Calculated properties

Measurements on Cd0.5Zn0.5S0.5Se0.5 (wurtzite, P63mc) find a band gap of 2.43 eV (film, 300 K, optical transmission). Within PBE+SOC, ordered Cd0.5Zn0.5S0.5Se0.5 (space group P3m1) (biaxially strained by -1% in the (0001) plane) is found to have a calculated band gap of 0.98 eV.

Sn5Cd3O8 (space group P4mm) (on the lattice of Sn5Zn3O8) was studied in rev-vdW-DF2, where its calculated band gap equals 0.00 eV.

Within RPBE, SnTaSr2O6 (space group C2/m) is found to have a calculated band gap of 0.00 eV.

In experiments on ZrO2 (P21/c), the band gap is 5.5 eV. Within HSE06@PBE, monoclinic ZrO2 (space group P21/c) is found to have a calculated band gap of 5.56 eV.

Within DFT-PBE, Ta2SrLi2S7 (space group I4/mmm) (at a pressure of 2 GPa) is found to have a calculated band gap of 0.00 eV.

Within DFT-PBEsol, tripotassium arsenide (space group Fm-3m) (biaxially strained by +1% in the (110) plane) is found to have a calculated band gap of 0.55 eV.

Within DFT-PBEsol, ZnCoBa2S4 (space group P4/mmm) is found to have a calculated band gap of 0.00 eV.

AlB2N3 (space group Cmc21) ([010], [001] shear strain component = +3.6%) was studied in HSE06+D3(BJ), where its calculated band gap equals 5.50 eV.

ReCoTa (space group P3m1) was studied in SCAN, where its calculated band gap equals 0.00 eV.

PbGeP2 (space group P3m1) (biaxially strained by -2.4% in the (0001) plane) was studied in r2SCAN+D3(BJ) (remark: doubtful: the gap is so narrow that the bands may be crossed or inverted), where its calculated band gap equals 0.12 eV.

Within DFT (LDA), AlInPAs (space group R3m) (-0.8% biaxial strain in the (11-20) plane) is found to have a calculated band gap of 0.87 eV.

Within RPBE, Pd3AuInSn (space group P3m1) is found to have a calculated band gap of 0.00 eV.

Within DFT-r2SCAN, ordered InP0.5As0.25Sb0.25 (space group Cm) is found to have a calculated band gap of 0.00 eV.

Within PBE0, Al2InSc3N6 (space group C2) (ε = -3% along [001], all other strain components zero) is found to have a calculated band gap of 3.08 eV.

Pb2NI (space group R-3m) was studied in DFT-PBE, where its calculated band gap equals 0.00 eV.

In the lab, ZnS (P63mc) shows a band gap of 3.91 eV (2H, 2 K, gap at Gamma). Within DFT-r2SCAN, wurtzite ZnS (space group P63mc) is found to have a calculated band gap of 2.63 eV.